Computed values

Compound	Space group	System	Functional	Shear modulus [GPa]	E-modulus [GPa]	measured
CuMn2F6	C2/m	-	r2SCAN+U	30	80	-
Be3SiB2	P-4m2	-	r²SCAN	194.5	419	-
ThPaO2Cl5	Cmcm	nonmagnetic calculation	r²SCAN	15	41	-
NiZnSb	F-43m	-	r²SCAN	41	110	-
RbTlBr4	I4_1/a	-	r2SCAN+rVV10	5	12	-
EuNi4B	P6/mmm	-	r²SCAN	70	183	-
Zr3Cu4Si4	Immm	-	PBE	84	212	-
heterogenite (cobalt(III) oxyhydroxide)	R-3m	nonmagnetic calculation	r²SCAN	78	211	-
ErHf2B6	P6/mmm	-	PBE	219.7	495	-
IrMoO4	P-421m	-	PBE	90	240	-
WBeB	Pnma	-	r²SCAN	187	457	-
V6SeS11	Pm	-	r2SCAN+rVV10	30	72	-
Pb3EuSe4	Cmmm	-	r2SCAN+rVV10	28.2	72	-
MgPtAu4	Amm2	-	r²SCAN	34	96	-
chalcostibite copper antimony disulphide	-	-	r²SCAN	29	72	-
NaLaGe	Pnma	-	r²SCAN	27	66	-
LaIr3Si2	Imma	-	PBE	99.3	254	-
Rb2Ti2O5 (rubidium dititanate)	C2/m	-	r2SCAN+rVV10	35.2	90.4	-
RbReN2	Cmce	-	r²SCAN	16	43	-
Li4PtCdGe2	R3m	-	r²SCAN	34	87	-
CoGaAl2O6	R3	-	r2SCAN+U	147	371	-
NiSi(BO3)2	R-3	-	r2SCAN+U	126	314	-
Gd2Re3Ru	P6_3/mmc	-	r²SCAN	46	128	-
C14 ErMg2	-	-	PBE	24	60	-
Cs2HgO2	I4/mmm	-	r2SCAN+rVV10	10	27	-
GdPtPb	P-62m	-	r²SCAN	45	117	-
PdAu2Bi3	R-3m	-	r²SCAN	16	45	-
Mn2Cu4InSn	P4/mmm	-	r²SCAN	34	94	-
Zr2CH	P3m1	-	r²SCAN	87	219	-
Ru2NbIn	Fm-3m	-	r²SCAN	112	289	-
Fe3Si	Pm-3m	-	r²SCAN	79	205	Fe3Si (Fm-3m): shear modulus = 88 GPa (experimental value quoted from Rausch and Kayser), Young's modulus = 228 GPa (experimental value quoted from Rausch and Kayser)
TaCoIr6	Fm-3m	-	r²SCAN	197	493	-